Simulation summary

We ran DFT (LDA) on tetragonal Al2 Nb1 Ni1 (No. 119) (remark: without LO-TO splitting) and found that its highest zone-center phonon is 378 cm⁻¹. When orthorhombic Ni1 Si1 (No. 59) is calculated with SevenNet-0 (machine-learned potential) (remark: doubtful: it relaxed to a cell whose proportions differ from the given one's by over 8%; without LO-TO splitting), the highest zone-center phonon is 427 cm⁻¹. As measured, Ni1 Si1 (Pnma) has a highest zone-centre phonon of 398 cm⁻¹ (film, Raman scattering at room temperature). We ran DFT-PBEsol on a two-dimensional (2D) nanosheet of Ge1 S2 Se2 Sn1 (biaxial in-plane strain ε = -2.4%) and found that its energy relative to the unstrained cell is 14.56 meV/atom and its mean in-plane stress, positive in tension is -2.638 N/m. We ran DFT-PBE on tetragonal Ge1 Hf1 Se8 Zr2 (No. 111) and found that its density is 6.284 g/cm³, its mean distance to the nearest neighbour is 2.592 Å, its lattice constant a is 6.580 Å, its lattice constant c is 6.502 Å and its mean distance from the Se site to its first shell of neighbours is 2.644 Å. We ran LAK on a two-dimensional (2D) nanosheet of ordered SnS0.5Se0.5 (remark: doubtful) and found that its electron effective mass is 0.16 electron masses. We ran DFT-PBEsol on cubic B1 Bi1 Sc3 (No. 221) and found that its Poisson's ratio (Hill average) is 0.189, its longitudinal speed of sound in a polycrystal is 5.402 km/s, its transverse speed of sound in a polycrystal is 3.345 km/s and its elastic Debye temperature is 405.6 K. When orthorhombic Al2 N3 Ti1 (No. 59) is calculated with DFT-PBE (remark: doubtful: it includes the strain energy of another functional's geometry), the formation energy is -1.39 eV per atom. We ran DFT-r2SCAN on monoclinic Ag2 Al1 Cu1 (No. 8) (Cm ordering, 50% unlike pairs) and found that its volume is 15.2 Å³ per atom. We ran DFT (LDA) on cubic Cu4 Sc1 Y3 (No. 229) ((001) biaxial strain, ε = +3%) (remark: doubtful: the k-mesh, or the interpolation on it, may be too coarse) and found that its density of states within about 0.2 eV of the Fermi level is 0.650 states/eV per atom. We ran DFT-PBE on monoclinic Ag2 Ni3 Pd1 Sn2 (No. 6) and found that its shortest distance from Pd to its first shell of neighbours is 2.725 Å and its longest distance from Pd to its first shell of neighbours is 3.151 Å. We ran DFT-PBEsol on orthorhombic Cu1 K1 O2 (No. 63) (remark: doubtful) and found that its calculated smallest direct gap is 1.219 eV. When coloradoite (HgTe) is calculated with PET-OMAD-S (machine-learned potential) (remark: without LO-TO splitting), the highest zone-center phonon is 109 cm⁻¹. Experiment gives HgTe (zinc blende, F-43m) a highest zone-centre phonon of 116 cm⁻¹ (film, 1.5 K, resonant Raman scattering). We ran PBE+D3(BJ) on orthorhombic Se8 W3 Zr1 (No. 25) (+0.5% [001] uniaxial strain) and found that its volume is 20.8 Å³ per atom. We ran PBE+D3(BJ) on tetragonal I6 Li2 Pb1 Sn1 (No. 123) (remark: doubtful: it includes the strain energy of another functional's geometry) and found that its formation energy is -0.80 eV per atom. When trigonal Al2 O3 (No. 152) is calculated with vdW-DF-C09, the electron effective mass is 0.38 electron masses. When rhombohedral Ag1 Hf2 O6 Sb1 (No. 146) is calculated with CHGNet 0.3.0 (machine-learned potential), the bulk modulus is 89 GPa. When monoclinic Ge1 O8 Si1 Sn2 (No. 10) (-3% equibiaxial strain in (001), other strain components zero) is calculated with MACE-MPA-0 (machine-learned potential), the energy relative to the unstrained cell is 30.71 meV/atom and the mean in-plane stress, positive in tension is -16.00 GPa. When orthorhombic Ni1 Si2 Zr1 (No. 31) ((010) biaxial strain, ε = -1.5%) is calculated with AM05, the density of states within about 0.2 eV of the Fermi level is 0.285 states/eV per atom. We ran PBE+D3(BJ) on monoclinic Mo2 S7 Se1 V2 (No. 6) (-3% [001] uniaxial strain) and found that its lattice constant a is 5.482 Å, its lattice constant b is 3.167 Å, its lattice constant c is 11.54 Å, its density is 4.950 g/cm³, its mean distance to the nearest neighbour is 2.375 Å and its shortest distance from V to its first shell of neighbours is 2.338 Å. When HfSnO4 (R-3m) (at 5 GPa) is calculated with DFT (LDA), the calculated smallest direct gap is 2.732 eV. We ran DFT-PBEsol on tetragonal O3 Ru1 Sr1 (No. 140) (+3.6% strain along [100], no Poisson relaxation) and found that its mean distance to the nearest neighbour is 2.106 Å, its shortest distance from Ru to its first shell of neighbours is 1.978 Å and its longest distance from Ru to its first shell of neighbours is 2.006 Å. We ran GFN1-xTB (tight binding) on tetragonal ordered In0.75Ga0.25P (No. 115) and found that its volume is 25.3 Å³ per atom. When monoclinic Pb1 S1 Sn1 Te1 (No. 12) is calculated with DFT (LDA), the volume is 27.3 Å³ per atom. When MgIn3 (Pm-3m) is calculated with CHGNet 0.3.0 (machine-learned potential), the volume is 25.8 Å³ per atom.